First-principles data

Q: What does r²SCAN give for Al1 Ca2 Pd4 Si3 (P-4m2)?
A: The Ca-site Vzz is 1.07 ×10²¹ V/m², the Ca quadrupolar asymmetry parameter ηQ is 0.47, the modulus of the calcium nuclear quadrupole coupling e²Qq/h is 1.05 MHz, the maximum calcium nuclear quadrupole resonance (NQR) frequency is 0.220 MHz, the Al-site Vzz is -1.20 ×10²¹ V/m² and the Al quadrupolar asymmetry parameter ηQ is 0.00.

Task: estimate the r²SCAN result for Cd2 F9 Pb1 Tl3 (P-3m1).
Answer: Pb-site Vzz -14.4 ×10²¹ V/m², Pb quadrupolar asymmetry parameter ηQ 0.00, Cd-site Vzz 2.37 ×10²¹ V/m² and Cd quadrupolar asymmetry parameter ηQ 0.00

Q: What does r²SCAN give for Ag6 Ca1 Pd6 (Immm)?
A: The Ca-site Vzz is 0.44 ×10²¹ V/m², the Ca quadrupolar asymmetry parameter ηQ is 0.96, the modulus of the calcium nuclear quadrupole coupling e²Qq/h is 0.437 MHz and the maximum calcium nuclear quadrupole resonance (NQR) frequency is 0.084 MHz.

Q: What does r2SCAN+rVV10 give for I1 P1 Zn2 (I-42d)?
A: The Zn-site Vzz is -14.3 ×10²¹ V/m², the Zn quadrupolar asymmetry parameter ηQ is 0.33, the modulus of the zinc nuclear quadrupole coupling e²Qq/h is 42.3 MHz, the maximum zinc nuclear quadrupole resonance (NQR) frequency is 12.4 MHz, the P-site Vzz is 0.50 ×10²¹ V/m² and the P quadrupolar asymmetry parameter ηQ is 0.00.

Q: What does r²SCAN give for La3Cu2Sn4 (C2/m)?
A: The Cu-site Vzz is 3.05 ×10²¹ V/m², the Cu quadrupolar asymmetry parameter ηQ is 0.64, the modulus of the copper nuclear quadrupole coupling e²Qq/h is 16.2 MHz and the maximum copper nuclear quadrupole resonance (NQR) frequency is 8.66 MHz.

Measurements on CaTiO3 (Pnma) find a field gradient asymmetry of 0.75 (for Ca, by solid-state nuclear magnetic resonance, on a powder) and a quadrupole coupling of 2.09 MHz (for Ca, for ⁴³Ca, by solid-state nuclear magnetic resonance, on a powder).
Q: What does r²SCAN give for tetragonal calcium titanate?
A: The Ca-site Vzz is -3.51 ×10²¹ V/m², the Ca quadrupolar asymmetry parameter ηQ is 0.00, the modulus of the calcium nuclear quadrupole coupling e²Qq/h is 3.46 MHz, the maximum calcium nuclear quadrupole resonance (NQR) frequency is 0.742 MHz, the Ti-site Vzz is 0.30 ×10²¹ V/m² and the Ti quadrupolar asymmetry parameter ηQ is 0.00.

Task: estimate the r²SCAN result for Y2Pt4Al3Ge (P-4m2).
Answer: Y-site Vzz 5.77 ×10²¹ V/m², Y quadrupolar asymmetry parameter ηQ 0.40, Ge-site Vzz -1.24 ×10²¹ V/m², Ge quadrupolar asymmetry parameter ηQ 0.00, modulus of the germanium nuclear quadrupole coupling e²Qq/h 5.86 MHz and maximum germanium nuclear quadrupole resonance (NQR) frequency 0.977 MHz

Q: What does r2SCAN+rVV10 give for Ag1 Li1 Te3 Th1 (Cmcm)?
A: The Th-site Vzz is 8.70 ×10²¹ V/m², the Th quadrupolar asymmetry parameter ηQ is 0.24, the modulus of the thorium nuclear quadrupole coupling e²Qq/h is 654 MHz and the maximum thorium nuclear quadrupole resonance (NQR) frequency is 194 MHz.

Task: estimate the r²SCAN result for Ga10 Mn1 Y2 (I4/mmm).
Answer: Y-site Vzz 4.78 ×10²¹ V/m², Y quadrupolar asymmetry parameter ηQ 0.00, Mn-site Vzz -3.27 ×10²¹ V/m², Mn quadrupolar asymmetry parameter ηQ 0.00, modulus of the manganese nuclear quadrupole coupling e²Qq/h 26.1 MHz and maximum manganese nuclear quadrupole resonance (NQR) frequency 7.82 MHz

Task: estimate the r²SCAN result for Ca1 O6 Ru1 Sr2 (P21/c).
Answer: Sr-site Vzz -4.04 ×10²¹ V/m², Sr quadrupolar asymmetry parameter ηQ 0.36, modulus of the strontium nuclear quadrupole coupling e²Qq/h 29.8 MHz, maximum strontium nuclear quadrupole resonance (NQR) frequency 4.91 MHz, Ca-site Vzz 0.61 ×10²¹ V/m² and Ca quadrupolar asymmetry parameter ηQ 0.13

Q: What does r2SCAN+rVV10 give for Br3 C1 Th2 (C2/m)?
A: The C-site Vzz is 0.46 ×10²¹ V/m² and the C quadrupolar asymmetry parameter ηQ is 0.91.

Task: estimate the r²SCAN result for VNiRuPt (Pmmm).
Answer: V-site Vzz -0.76 ×10²¹ V/m², V quadrupolar asymmetry parameter ηQ 0.51, modulus of the vanadium nuclear quadrupole coupling e²Qq/h 0.951 MHz, maximum vanadium nuclear quadrupole resonance (NQR) frequency 0.198 MHz, Ni-site Vzz 1.91 ×10²¹ V/m² and Ni quadrupolar asymmetry parameter ηQ 0.65